Computed values

## Ni$_{3}$AgCuIn$_{3}$ in Pmm2, No. 25
GGA-PBEsol results
volume: 15 Å³ per atom

## LaGeTaO$_{6}$ in P4$_{2}$nm, No. 102
r2SCAN meta-GGA results
calculated smallest direct gap: 3.226 eV

## C$_{10}$H$_{14}$O$_{4}$Pt in P$\bar{1}$, No. 2, (001) in-plane biaxial strain of -1.6%
HSE06+D3 results
calculated smallest direct gap: 3.660 eV
energy relative to the unstrained cell: 0.851 meV/atom
mean in-plane stress, positive in tension: -0.551 GPa

## Ca$_{2}$Pd$_{2}$GaSn$_{3}$ in Cm, No. 8, pressure: 0.5 GPa
HSE06 hybrid DFT results
density of states within about 0.2 eV of the Fermi level: 0.276 states/eV per atom

## FeIn in P6/mmm, spins up-up-down
r²SCAN+SOC results
density of states within about 0.2 eV of the Fermi level: 0.647 states/eV per atom
largest spin moment on one atom: 2.708 μB
largest orbital moment on one atom, in size: 0.048 μB

## NiPd$_{5}$In$_{4}$ in C2/m, No. 12
r2SCAN meta-GGA results
bulk modulus: 113 GPa

## TiRuCoAl in Pmmm
HSEsol results
lowest optical phonon at the zone centre (negative if imaginary): 225.2 cm⁻¹

## MgCd3Se3Te in Pmm2, -0.5% biaxial strain in the (001) plane
GGA-PBEsol results
volume: 23 Å³ per atom

## ordered Si$_{0.3}$Ge$_{0.7}$ in I$\bar{4}$m2, No. 119, +0.8% uniaxial deformation along [100]
r2SCAN meta-GGA results
energy relative to the unstrained cell: 0.637 meV/atom
uniaxial stress, positive in tension: 1.094 GPa

## Hf4ZrS6Se4 in P3m1, at 0.5 GPa
HSE06+D3 results
remark: doubtful: the result may have an error that comes from the set-up or the analysis
mean electron effective mass: 0.62 electron masses

## ordered Ta$_{0.5}$Nb$_{0.5}$As in Imm2, No. 44, (001) in-plane biaxial strain of +2.4%
PET-OMat-S (machine-learned potential) results
remark: without LO-TO splitting
highest zone-center phonon frequency: 254 cm⁻¹

## Cs$_{2}$Li$_{2}$RhO$_{4}$ in Immm, No. 71
PET-OMat-S (machine-learned potential) results
volume: 17 Å³ per atom

## CaIrNi in Imma
GGA-PBEsol results
formation energy: -0.4 eV per atom

## ZrMnO$_{4}$ in P2$_{1}$/c, No. 14
r2SCAN meta-GGA results
remark: doubtful
mean electron effective mass: 0.66 electron masses

## In$_{2}$Ga$_{7}$ in P$\bar{3}$1m, No. 162
GGA-PBEsol results
volume: 20 Å³ per atom

## AuZnGa$_{2}$ in Cmcm, No. 63, cell parameters taken from CuZnGa$_{2}$
HSE06 hybrid DFT results
density of states within about 0.2 eV of the Fermi level: 0.236 states/eV per atom

## LuFeSi in Cmcm, No. 63
r2SCAN meta-GGA results
remark: doubtful: it relaxed to a cell whose proportions differ from the given one's by over 8%
density of states within about 0.2 eV of the Fermi level: 0.785 states/eV per atom
spin polarisation near the Fermi level: -3.90 %
shear modulus (Hill average): 58.27 GPa
Young's modulus (Hill average): 145.8 GPa
largest spin moment on one atom: 2.271 μB
energy relative to the Pnma structure: -48.89 meV/atom

## NbVO$_{5}$ in P4/nmm, No. 129, +2% uniaxial deformation along [001]
G0W0+BSE results
binding energy of the lowest direct exciton: 0.573 eV
refractive index at 589 nm with excitons: 2.358

## CdZnGeSe$_{4}$ in I$\bar{4}$, No. 82, (001) in-plane biaxial strain of -3%
TPSS results
mean electron effective mass: 0.14 electron masses

## Mg2MoInO6 in R3, -1% biaxial strain in the (0001) plane
MS1 results
net magnetic moment: 0.1 μB per atom

## InAl$_{2}$As$_{3}$ in Imm2, No. 44, -1% uniaxial deformation along [001]
r2SCAN meta-GGA results
calculated band gap: 1.7 eV

## ordered Mg$_{0.25}$Hg$_{0.75}$S$_{0.25}$Te$_{0.75}$ in Pmm2, No. 25
HSEsol results
calculated smallest direct gap: 0.422 eV

## NaRuFeP2 in F222, I-4m2 order
LAK results
density of states within about 0.4 eV of the Fermi level: 0.517 states/eV per atom

## SrCd5Bi4 in P-3m1, +1% uniaxial strain along [11-20]
r2SCAN meta-GGA results
mean transverse strain: -0.360 %

## RuNi$_{2}$Al$_{3}$ in P$\bar{3}$m1, No. 164
GGA-PBEsol results
volume: 12 Å³ per atom

## C$_{2}$Cl$_{3}$N in Cmc2$_{1}$, No. 36, pressure: 3 GPa
HSE06+BSE results
binding energy of the lowest direct exciton: 2.009 eV
energy of the lowest bright exciton: 4.813 eV
refractive index at 589 nm with excitons: 1.830

## TaW$_{6}$Co in P4/mmm, No. 123
BLYP results
remark: doubtful: it includes the strain energy of another functional's geometry
formation energy: 0.1 eV per atom

## Ba$_{2}$CdP$_{2}$ in Cmc2$_{1}$, No. 36
PET-MAD-S 1.6 (machine-learned potential) results
remark: without LO-TO splitting
highest zone-center phonon frequency: 247 cm⁻¹

## C$_{7}$H$_{5}$NO$_{5}$ in P$\bar{1}$, No. 2, (100) in-plane biaxial strain of +1.6%
PET-OMat-S+D3(BJ) (machine-learned potential) results
volume: 10 Å³ per atom
experiment: unstrained C7H5NO5 (P-1): volume = 9.91 Å³/atom (120 K, diffraction)

## RbKNaAs in P6$_{3}$mc, No. 186
LC-ωPBE results
calculated smallest direct gap: 4.708 eV

## Co3Ru2 in P4/mmm
vdW-DF-cx results
remark: doubtful: it includes the strain energy of another functional's geometry
formation energy: 0.2 eV per atom

## VRh3 in Pm-3m, +1.6% biaxial strain in the (001) plane, other dimensions held
vdW-DF-C09 results
mean Fermi velocity: 4.708 10⁵ m/s
energy relative to the unstrained cell: 13.82 meV/atom
mean in-plane stress, positive in tension: 9.726 GPa